Mg₂Zn [P6̄m2, #187] by revPBE => D(E) averaged from about 0.2 eV below to about 0.2 eV above EF 0.352 states/eV per atom
BiSb3Se3Te3, sheet by DFT (r2SCAN) => average electron effective mass 0.13 m₀
SbBN₂ [P6̄m2, #187] by SevenNet-0 (machine-learned potential) (remark: doubtful: it includes the strain energy of another functional's geometry) => heat of formation 0.94 eV atom⁻¹
MgNiO2 [P3m1], on the lattice of FeNiO2 by DFT-PBE => highest spin moment of any atom 1.583 Bohr magnetons
Bi₂Se₂Te, 2D sheet, both in-plane lattice constants changed by -1.5% by PBEsol+D3(BJ) => E_vac − E_VBM 5.73 eV
CdS [P63mc], +1.2% shear strain between [11-20] and [1-100] by DFT (LDA) => average electron effective mass 0.08 m₀ [measured: unstrained CdS (wurtzite, zincblende): electron mass = 0.21 m_e (300 K)]
Zr₄Nb₂CN₅ [Pm, #6], (100)-plane biaxial strain: +2% by DFT-PBEsol => D(E) averaged from about 0.4 eV below to about 0.4 eV above EF 0.353 states/eV per atom, ΔE vs. the undeformed cell 14.20 meV atom⁻¹, mean in-plane stress (negative in compression) 9.799 GPa
Li₂PbMgP₂O₈ [P3̄, #147], +1.6% strain along the [112̄0] axis, no transverse cell relaxation by HSE06@PBE => calculated minimum direct band gap 6.357 eV
ordered Ta₀.₇₅Nb₀.₂₅C [Pmm2, #25], +1% strain applied along the [001] axis by DFT-PBE => unit cell dimension a 3.045 Å, length of lattice vector b 5.748 Å, unit-cell edge length c 5.346 Å, crystal density 12.13 g/cm^3, mean distance to the closest neighbouring atom 2.276 Å, shortest Nb–neighbor distance in the first coordination shell 2.282 Å
NaMgF₃ [Cmcm, #63] by DFT-PBEsol => heat of formation -3.23 eV atom⁻¹ [measured: NaMgF3 (Pnma): formation enthalpy = -1702 kJ/mol, or -3.527 eV/atom (powder, 298 K, precipitation calorimetry)]
rock-salt ZrC [Fm-3m], +1.5% uniaxial strain along [001] by PET-MAD-S 1.6 (machine-learned potential) => lowest zone-centre optic mode frequency (negative when imaginary) 350.2 cm^-1
Mo₄Cr₂CN₅ [P3m1, #156], (0001)-plane biaxial strain: -3.6% by DFT-PBEsol => volume 8.8 Å³/atom
ordered Hf₀.₂₅Ti₀.₇₅O₂ [C222, #21], (010)-plane biaxial strain: +4.5% by DFT-PBEsol => calculated minimum direct band gap 1.904 eV
ZrNbCN [P4/mmm, #123], -0.5% strain applied along the [001] axis by vdW-DF-cx => lowest zone-centre optic mode frequency (negative when imaginary) 205.1 cm^-1
TiTaNb2Co8 [R3m], +3% biaxial strain in the (0001) plane by MACE-MPA-0 (machine-learned potential) => volume 13.1 Å³/atom
Ge₂SbGaTe₅ [P3m1, #156], (0001)-plane biaxial strain: +1.5% by rev-vdW-DF2 => out-of-plane strain normal to (0001) -1.769 %
Co₆Cu [R3̄m, #166] by MEAM (force field) => volume 11.2 Å³/atom
NbWS4, sheet, +1.5% biaxial strain in its plane by DFT (r2SCAN) => D(E) averaged from about 0.2 eV below to about 0.2 eV above EF 0.372 states/eV per atom, ΔE vs. the undeformed cell 7.049 meV atom⁻¹, average in-plane stress σ2D (+ tensile, − compressive) 2.399 N/m
infinite-layer CaFeO₂ [P4/mmm, #123] by WC => volume 11.5 Å³/atom [measured: volume = 12.69 Å³/atom (diffraction)]
In₃BN₄ [Cmc2₁, #36] by PET-OMat-S+D3(BJ) (machine-learned potential) (remark: without LO-TO splitting) => highest phonon wavenumber at q = 0 (without LO–TO splitting) 729 cm^-1
vacancy-ordered double perovskite K₂OsBr₆ by HSEsol => highest spin moment of any atom 1.279 Bohr magnetons
cubic SrTiO₃ [Pm3̄m, #221], -1.5% strain along the [001] axis, no transverse cell relaxation by rigid-ion Morse (force field) (remark: without LO-TO splitting) => highest phonon wavenumber at q = 0 (without LO–TO splitting) 718 cm^-1 [measured: unstrained SrTiO3 (cubic perovskite, Pm-3m): highest zone-centre phonon = 546 cm⁻¹ (earlier experimental reports)]
Al₃PAs₂ [Imm2, #44], +2% strain applied along the [100] axis by DFT-PBE => unit cell dimension a 4.081 Å, length of lattice vector b 11.99 Å, unit-cell edge length c 5.597 Å, crystal density 3.174 g/cm^3, mean distance to the closest neighbouring atom 2.425 Å, shortest As–neighbor distance in the first coordination shell 2.478 Å
AlN [Fm3̄m, #225], +1% strain applied along the [111] axis by PBEsol+D3 => ΔE vs. the undeformed cell 1.759 meV atom⁻¹, uniaxial stress (tension positive) 6.700 GPa
BiSb₃Se₂Te₄, 2D sheet, uniaxial strain of +1% parallel to the shortest primitive vector by TPSS => calculated minimum direct band gap 0.976 eV
body-centered cubic Ag by DFT-PBE => average electron speed at the Fermi level 13.64 10⁵ m/s, elastic tensor component C11 80.90 GPa, elastic tensor component C12 89.44 GPa, elastic tensor component C44 51.43 GPa
ordered CdS₀.₅Se₀.₅ [Pmc2₁, #26], ordered Pmc21 structure with 67% unlike-atom pairs by DFT-PBE => volume 27.8 Å³/atom
Cr₅B₃ [I4/mcm, #140] by DFT-PBE => D(E) averaged from about 0.4 eV below to about 0.4 eV above EF 0.792 states/eV per atom
Pb₄SnSe₅ [I4/mmm, #139] by PET-OMAD-S (machine-learned potential) (remark: without LO-TO splitting) => highest phonon wavenumber at q = 0 (without LO–TO splitting) 135 cm^-1 [measured: Pb0.8Sn0.2Se (alloy, Fm-3m): highest zone-centre phonon = 49 cm⁻¹ (film, 300 K, infrared reflectance)]
ordered Si₀.₅Sn₀.₅ [I4̄m2, #119] by PET-OMat-S (machine-learned potential) => heat of formation 0.39 eV atom⁻¹
NiAs-type MoN [P6₃/mmc, #194], +1.5% strain applied along the [11̄00] axis by DFT (LDA) => D(E) averaged from about 0.2 eV below to about 0.2 eV above EF 0.475 states/eV per atom, average electron speed at the Fermi level 6.832 10⁵ m/s
TiNb₂Mo₅ [Cm, #8], (001)-plane biaxial strain: -2.4% by DFT (r2SCAN) => volume 15.8 Å³/atom